Calculated properties

* monoclinic CuNiO2 in C2/m: r2SCAN+U modulus of rigidity 71 GPa, modulus of elasticity 188 GPa
* hexagonal YAlCO in P63mc: HSE06 calculated smallest direct band-gap energy E_g,dir 3.10 eV, bandgap calculated with spin–orbit coupling (SOC) 2.19 eV
* rhombohedral Zr6BI12 in R-3: r2SCAN+rVV10 modulus of rigidity 18 GPa, modulus of elasticity 42 GPa
* monoclinic calcium metavanadate in C2/m: r2SCANh clamped-ion dielectric permittivity ε(∞) 3.54, lowest Γ-point optical vibrational wavenumber 117 1/cm, highest zone-centre vibrational frequency including the LO shift 1079 1/cm
* Li2Ca6Zn in Fmmm, (001) surface: r2SCAN E_vac − E_F 3.01 eV
* baddeleyite-type scandium oxyfluoride: HSE06 calculated band-gap energy 6.45 eV
* orthorhombic Tl2Cu2SnS4 in Ibam: AMSET without the carriers' screening of phonons (r2SCAN's bands fitted to HSE06's, with spin-orbit coupling) relative contribution of polar optical phonons to hole scattering in the pure crystal at 600 K 99 %, AMSET p-type PF_best/PF_worst at 600 K and the optimal doping for the best axis 4.2, AMSET best-axis power factor S²σ at optimal hole doping at 600 K 5.8 μW/(cm K²), AMSET electrical conductivity at 600 K for a hole concentration of 10¹⁹ cm⁻³ 9 S/cm, hole mobility at p = 10¹⁹ cm⁻³ and 600 K (AMSET) 6 cm²/(V s)
* monoclinic Zr2CO in C2/c, (001) surface plane: r2SCAN surface energy 1.68 J m⁻²
* monoclinic Ga2Si2O7 in P21/c: G0W0 with spin-orbit coupling calculated band-gap energy 7.06 eV
* orthorhombic Hf3Sn in Cmcm, NSP calculation: r2SCAN volume 21.5 Å³ per atom
* monoclinic Hf3C2O in C2/m: r2SCAN hyperbolic bandwidth 0.00 eV, CIELAB chroma C*_ab 28, color coordinate L* 74, a* (CIE 1976 L*a*b*) 6, b* component in CIE L*a*b* color space 27, smallest principal value of ħω_p 3.88 eV
* tetragonal AgCuZnSiTe4 in I-4, temperature: 300: HSE06 lattice contribution to the thermal conductivity at room temperature, maximum over all directions (Boltzmann transport, HSE06) 3.03 W/mK, average isotopically pure lattice thermal conductivity at room temperature (BTE, HSE06) 2.84 W/mK, 4-phonon scattering normalised by total scattering for heat-transporting modes at room temperature (phonon Boltzmann equation, HSE06 hybrid DFT) 15.2 %, Λ_50 at room temperature (phonon BTE, HSE06) 78.5 nm, BTE-calculated a-axis lattice thermal conductivity κ_L at room temperature at the HSE06 level 3.03 W/mK, BTE-calculated LTC along the b axis at room temperature using HSE06 3.03 W/mK
* lepidocrocite (iron oxyhydroxide) in Cmc21, (061) surface plane: r2SCAN+U surface energy 0.71 J m⁻² [measured: FeO(OH) (lepidocrocite (γ), Cmcm): mean surface energy = 0.62 J/m² (surface enthalpy, unhydrated surface)]
* tetragonal Ti6Sn2O in I4/mmm: r2SCAN, from the optical spectrum ħω_p (Drude) 1.88 eV
* trigonal NiAsO3 in P-31m, temperature: 300, grain: 50: r2SCAN+U (remark: without scattering by spins) lattice thermal conductivity along the most conductive direction at room temperature (BTE, r2SCAN+U) 21.20 W/mK, r2SCAN+U BTE mean phonon thermal conductivity at room temperature neglecting phonon-isotope scattering 19.22 W/mK, κ_ph,a (300 K, r2SCAN+U BTE) 21.20 W/mK, κ_lat,b (300 K, BTE, r²SCAN+U) 21.20 W/mK, c-axis lattice thermal conductivity at room temperature from the Boltzmann transport equation with r2SCAN+U 14.74 W/mK
* WZ indium phosphide: r2SCAN+rVV10 calculated smallest direct band-gap energy E_g,dir 1.13 eV [measured: InP (P63mc): band gap = 1.42 eV (nanostructure, 300 K, photoluminescence)]